Simulation summary

## ZnYAsO (P4/nmm, no. 129)
r2SCAN results
r2SCAN gap without the coupling: 1.61 eV
experiment: band gap = 1.9 eV (optical)

## K2PdH4 (I4/mmm)
r2SCAN results
r2SCAN gap without the coupling: 3.04 eV

## TaBaO2N (P4/mmm, no. 123)
r2SCAN results
r2SCAN gap without the coupling: 0.72 eV
experiment: TaBaO2N (cubic perovskite, Pm-3m): optical gap = 1.86 eV (powder, 298 K, UV-vis diffuse reflectance)

## SrSi2B2O8 (Pnma, no. 62)
r2SCAN results
r2SCAN gap without the coupling: 6.27 eV

## UCa4K2Si4O16 (P-1, no. 2)
r2SCAN results
r2SCAN gap without the coupling: 2.32 eV

## C9H7ClN2 (P-1, no. 2)
r2SCAN results
r2SCAN gap without the coupling: 2.97 eV

## SnGa4Ba4Se12 (P-421c, no. 114)
r2SCAN results
r2SCAN gap without the coupling: 1.95 eV
experiment: band gap = 2.16 eV (tetragonal)

## In2SrBaCl6 (R3, no. 146)
r2SCAN results
r2SCAN gap without the coupling: 3.56 eV